Simulation summary

Within PET-OMAD-S+D3(BJ) (machine-learned potential), ordered In₀.₅Ga₀.₅Se (P3̄m1, No. 164) (+2.4% biaxial strain in the (0001) plane) is found to have a strain energy per atom of 8.131 meV per atom and a mean in-plane normal stress in the tension-positive convention of 2.084 GPa. TlGaTeSe (Ama2, No. 40) was studied in DFT (PBEsol), where its formation enthalpy equals -0.42 eV per atom. Within GLLB-SC, γ-germanium nitride (remark: doubtful) is found to have a hole effective mass (harmonic mean over directions) of 0.885 m_e. C15 CaAl2 (Fd-3m) (+1% biaxial strain in the (001) plane) was studied in WC, where its density of states within about 0.2 eV of the Fermi energy equals 0.459 states/eV per atom. Within RPBE, Mg₃Y₂As₄ (P4̄3m, No. 215) (+1.5% biaxial strain in the (001) plane) is found to have a V/N of 30.7 Å3/atom. Within DFT (PBEsol), zincblende aluminum phosphide (F4̄3m, No. 216) (-1.6% biaxial strain in the (111) plane) is found to have a hole effective mass (harmonic mean over directions) of 0.353 m_e, a strain energy per atom of 6.265 meV per atom and a mean in-plane normal stress in the tension-positive convention of -3.102 GPa. Within PW91, NaBiTi2O6 (P4mm) (+1% biaxial strain in the (001) plane) is found to have a strain energy per atom of 0.744 meV per atom and a mean in-plane normal stress in the tension-positive convention of 0.990 GPa. Within DFT (PBEsol), ordered Ta₀.₅Nb₀.₅P (Pmma, No. 51) is found to have a θ_D from the mean sound velocity of 369.3 K. Within r2SCAN meta-GGA, marcasite-type FeSe2 (Pnnm) is found to have a V/N of 16.4 Å3/atom. Experiment gives it a volume of 16.51 Å³/atom (148 K, diffraction). Within PET-OMat-S (machine-learned potential), PdNi2 (C2/c) is found to have a V/N of 12.4 Å3/atom. Cd4SSe3 (P4/mmm) was studied in rev-vdW-DF2 (remark: doubtful), where its density of states within about 0.2 eV of the Fermi energy equals 0.163 states/eV per atom. Zr₂V₂WMo (C2/m, No. 12) was studied in DFT (PBEsol), where its density of states within about 0.2 eV of the Fermi energy equals 1.152 states/eV per atom.